First-principles data

BEEF-vdW run on C₃H₆NSb in C2/c finished: mean atomic volume = 13.6 Å³/atom [lab value: volume = 12.48 Å³/atom (173 K, diffraction)]
r²SCAN+D3(BJ) run on CrBr2 in Cmc21 (remark: not the ground state) finished: net magnetization = 1.33 Bohr magnetons per atom
MS1 run on CaHgGe in Pnma finished: D(E) averaged from about 0.4 eV below to about 0.4 eV above EF = 0.267 states/eV per atom
rev-vdW-DF2 run on CuCN in P6mm, cell parameters taken from AuCN finished: CBM effective mass = 0.42 m_0